Calculated properties

monoclinic V₂W₃C₂N₃ [Pm], +1.5% (001) biaxial strain by LDA -> cell length a 4.942 Å, lattice parameter b 2.782 Å, c 7.407 Å, ρ 12.44 g/cm3, average nearest-neighbor distance 2.129 Å, d_min(W–first shell) 2.150 Å
wurtzite SnC by PBEsol -> cell length a 3.553 Å, c 5.818 Å, ρ 6.823 g/cm3, average nearest-neighbor distance 2.176 Å
rhombohedral Ge₉Si₅ [R3m], +1.6% (0001) biaxial strain by PBEsol -> cell length a 4.007 Å, c 67.15 Å, ρ 4.236 g/cm3, average nearest-neighbor distance 2.414 Å, d_min(Si–first shell) 2.344 Å, largest Si–ligand distance in the first coordination shell 2.437 Å
orthorhombic Fe₂PtNi [Cmmm], -1% (010) biaxial strain by PBEsol -> cell length a 5.085 Å, lattice parameter b 7.405 Å, c 2.586 Å, ρ 12.46 g/cm3, average nearest-neighbor distance 2.543 Å, d_min(Fe–first shell) 2.543 Å
stannite Cu₂MnSnS₄ by PBEsol -> cell length a 5.428 Å, c 10.70 Å, ρ 4.520 g/cm3, average nearest-neighbor distance 2.311 Å, d_min(S–first shell) 2.280 Å, largest S–ligand distance in the first coordination shell 2.455 Å [expt.: a = 5.49, c = 10.72 Å (stannite, 300 K), density = 4.32 g/cm³ (tetragonal, X-ray density)]
FeNiB2 [Imma] by PBEsol -> cell length a 2.906 Å, lattice parameter b 2.942 Å, c 14.51 Å, ρ 7.289 g/cm3, average nearest-neighbor distance 1.934 Å
YH3O3 [P63] by PBEsol -> cell length a 6.192 Å, c 3.501 Å, ρ 3.997 g/cm3, average nearest-neighbor distance 1.178 Å [expt.: YH3O3 (hexagonal, P63/m): density = 3.81 g/cm³]
MgZnSSe [P3m1] by PBE -> cell length a 4.033 Å, c 6.640 Å, ρ 3.563 g/cm3, average nearest-neighbor distance 2.454 Å, d_min(Se–first shell) 2.478 Å, largest Se–ligand distance in the first coordination shell 2.527 Å
rhombohedral PbSc₂ZrO₆ [R32], at 8 GPa by PBEsol -> cell length a 5.586 Å, c 13.36 Å, ρ 6.685 g/cm3, average nearest-neighbor distance 2.035 Å, d_min(Sc–first shell) 2.006 Å, largest Sc–ligand distance in the first coordination shell 2.117 Å
rhombohedral LaPdCu₄ [R3m], at 3 GPa by PBEsol -> cell length a 4.935 Å, c 12.94 Å, ρ 9.117 g/cm3, average nearest-neighbor distance 2.597 Å, d_min(La–first shell) 2.893 Å, largest La–ligand distance in the first coordination shell 3.147 Å
orthorhombic GaAl₂AsSb₂ [Imm2], at 4.5 GPa by PBEsol -> cell length a 4.150 Å, lattice parameter b 12.44 Å, c 5.853 Å, ρ 4.860 g/cm3, average nearest-neighbor distance 2.476 Å, d_min(Sb–first shell) 2.585 Å
orthorhombic ZrCrNbN₃ [Imm2], at 16 GPa by PBEsol -> cell length a 3.028 Å, lattice parameter b 4.321 Å, c 9.005 Å, ρ 7.840 g/cm3, average nearest-neighbor distance 2.084 Å, average Zr-site bond length (6 nearest neighbors) 2.182 Å
monoclinic GdWO₄Cl [C2/m] by PBE+U -> cell length a 10.48 Å, lattice parameter b 7.454 Å, c 7.044 Å, conventional unit cell angle β 107.7 ° [expt.: a = 10.322 Å (single crystal, single-crystal X-ray diffraction, on the paper's own axes)]
trigonal Mo₃ReS₅Se₃ [P3m1], -1.6% (0001) biaxial strain by PBE+D3(BJ) -> cell length a 3.159 Å, c 24.60 Å, ρ 6.804 g/cm3, average nearest-neighbor distance 2.434 Å, d_min(Re–first shell) 2.391 Å, largest Re–ligand distance in the first coordination shell 2.394 Å
orthorhombic H [Cmce] by rev-vdW-DF2 (remark: doubtful) -> cell length a 4.727 Å, lattice parameter b 4.436 Å, c 4.520 Å
monoclinic Hf₃Co₃Ge₂Si [P2₁/m] by PBE -> cell length a 6.412 Å, lattice parameter b 3.798 Å, c 11.05 Å, conventional unit cell angle β 90.30 °
HfTiN [Pmn21] by r2SCAN -> cell length a 3.139 Å, lattice parameter b 5.187 Å, c 5.092 Å, ρ 9.630 g/cm3, average nearest-neighbor distance 2.137 Å, d_min(N–first shell) 2.099 Å
tetragonal Ta₃WMo₄N₄ [P4mm] by PBEsol -> cell length a 3.058 Å, c 15.49 Å, ρ 13.37 g/cm3, average nearest-neighbor distance 2.159 Å, d_min(W–first shell) 2.185 Å, largest W–ligand distance in the first coordination shell 2.208 Å
rhombohedral In₆AlAs₄Sb₃ [R3m] by PBE -> cell length a 4.473 Å, c 76.69 Å, ρ 5.176 g/cm3, average nearest-neighbor distance 2.697 Å, d_min(As–first shell) 2.670 Å, largest As–ligand distance in the first coordination shell 2.719 Å
WTiSi2 [Imm2], +1% uniaxial strain along [001] by PBEsol -> cell length a 3.080 Å, lattice parameter b 7.817 Å, c 4.817 Å, ρ 8.245 g/cm3, average nearest-neighbor distance 2.562 Å, d_min(W–first shell) 2.559 Å
Li2SrNb2O7 [Cmcm], -1.5% uniaxial strain along [010] by PBEsol -> cell length a 18.05 Å, lattice parameter b 5.501 Å, c 5.602 Å, ρ 4.768 g/cm3, average nearest-neighbor distance 1.997 Å, d_min(Nb–first shell) 1.861 Å [expt.: Li2SrNb2O7 (Cmcm): a = 18.007, b = 5.598, c = 5.592 Å (diffraction, on the paper's own axes)]
TiNb3C2N2 [P3m1], +1% biaxial strain in the (0001) plane by r2SCAN -> cell length a 3.027 Å, c 22.53 Å, ρ 7.034 g/cm3, average nearest-neighbor distance 2.221 Å, d_min(N–first shell) 2.222 Å, largest N–ligand distance in the first coordination shell 2.304 Å
monoclinic MoReS₂Se₂ [Pm] by PBE+D3(BJ) -> cell length a 5.619 Å, lattice parameter b 3.147 Å, c 12.55 Å, ρ 7.550 g/cm3, average nearest-neighbor distance 2.432 Å, conventional unit cell angle β 91.16 °
Li4BaMgSi2 [Pmm2] by PBEsol -> cell length a 4.478 Å, lattice parameter b 6.255 Å, c 5.842 Å, ρ 2.492 g/cm3, average nearest-neighbor distance 2.698 Å, d_min(Mg–first shell) 2.869 Å